First-principles data

Measurements on unstrained TiO2 (P42/mnm) find a volume of 10.41 Å³/atom (diffraction). Calculations on rutile titanium dioxide (+1.5% [001] uniaxial strain) with PET-MAD-S 1.6 (machine-learned potential) yield a volume of 10.5 Å3/atom. With LAK, we obtain for Zr2HfBa3O9 in Cmmm (remark: doubtful) a reciprocal of the direction-averaged inverse hole effective mass of 1.235 mₑ. With DFT-LDA, we obtain for Be2Na2AsSb in P-6m2 an E_f of -0.23 eV/atom. Calculations on Sc2InGaSe6 in R3 (-1% biaxial strain in the (0001) plane) with GLLB-SC yield an average electron effective mass of 0.50 mₑ. Experiment gives unstrained GaSb (F-43m) a bulk modulus of 56 GPa (polycrystal, 298 K). Calculations on zinc-blende GaSb in F-43m (on the lattice of GaBi) with DFT (PBE) yield a compression modulus of 26 GPa. With DFT (PBEsol), we obtain for Ti3HfSi8 in Amm2 a longest Si bond length in the first coordination shell of 3.116 angstrom. Calculations on ZnCd5Te6 in P3m1 (+1.5% biaxial strain parallel to (11-20)) with DFT-LDA yield an average electron effective mass of 0.06 mₑ. Calculations on MgBe3S2Se2 in R3m with PET-OMat-S (machine-learned potential) yield a compression modulus of 68 GPa. Measurements on Cs2NaYCl6 (Fm-3m) find a volume of 30.97 Å³/atom (diffraction). Calculations on double perovskite cesium sodium yttrium chloride with WC yield a volume of 29.5 Å3/atom. Calculations on Pd2PtZrGe2 in P2/m with DFT (PBE) yield a volume of 16.8 Å3/atom. When LiInO2 (I41/amd) is measured, the optical gap is 4.0 eV (from a Tauc plot, at an unstated temperature, by diffuse reflectance, on a powder). Calculations on lithium indium oxide in P4/mmm (under 20 GPa pressure) with rev-vdW-DF2 yield a calculated band-gap energy of 0.00 eV. With HSE06 hybrid DFT, we obtain for Na2IBr in P4/mmm a calculated lowest direct bandgap of 4.923 eV. With SCAN, we obtain for Sc2YLaO6 in Pm (remark: doubtful: it includes the strain energy of another functional's geometry) an E_f of -3.78 eV/atom. With MACE-MPA-0 (machine-learned potential), we obtain for PdCoPt2Si8 in R-3m an E_f of -0.36 eV/atom. With DFT (PBEsol), we obtain for Cd3MgO4 in P3m1 an E_f of -1.41 eV/atom. With DFT (PBEsol), we obtain for AlGaSb2 in Pmn21 a reciprocal of the direction-averaged inverse hole effective mass of 0.099 mₑ.